First-principles data

Bi$_2$MnTe$_4$, freestanding sheet, +3% in-plane biaxial strain; SCAN; net magnetization 0.71 μ_B/atom
cubic cadmium(II) sulfide (space group F-43m, cubic), [001]–[110] shear strain: +3%; DFT-PBEsol; mean NN distance 2.523 Å; shortest center-to-vertex distance in the S coordination polyhedron 2.523 Å; longest S–X distance (X = first-shell neighbor) 2.531 Å
tetragonal Al$_2$FeLa$_3$O$_9$ (space group P4/mmm, tetragonal); DFT-PBEsol; net magnetization 0.15 μ_B/atom
tetragonal RuTiSr$_2$O$_6$ (space group I4/m, tetragonal); HSE03; computed electronic band gap 0.00 eV
monoclinic ZrO2 (space group P21/c); MACE-MPA-0 (machine-learned potential); mean atomic volume 12.3 Å3/atom; vs experiment: volume 11.73 Å³/atom (298 K, diffraction)
rhombohedral ordered BiTe$_{0.5}$Se$_{0.5}$ (space group R-3m, rhombohedral); DFT-PBEsol; DOS within ~0.2 eV of E$_F$ 0.523 states/eV per atom
tetragonal Mo$_4$Nb$_2$WNi (space group P4/mmm, tetragonal); PET-MAD-S 1.6 (machine-learned potential); mean atomic volume 15.7 Å3/atom
trigonal ZnCd$_2$SeTe$_2$ (space group P3m1, trigonal); HSE06@PBE; computed electronic band gap 1.14 eV
B1 hafnium monocarbide, (110)-plane biaxial strain: -0.5%; optB88-vdW; mean atomic volume 12.5 Å3/atom
tetragonal RuVHf$_2$ (space group P4/mmm, tetragonal); MACE-MPA-0 (machine-learned potential); mean atomic volume 17.6 Å3/atom
hexagonal ordered W$_{0.75}$Mo$_{0.25}$Se$_2$ (space group P-6m2, hexagonal), +2% [11-20] uniaxial strain; GFN1-xTB (tight binding); conduction-band effective mass 1.04 m0
tetragonal Zn$_2$AgCo (space group P4/mmm, tetragonal), (001)-plane biaxial strain: -0.5%; PW91; computed electronic band gap 0.00 eV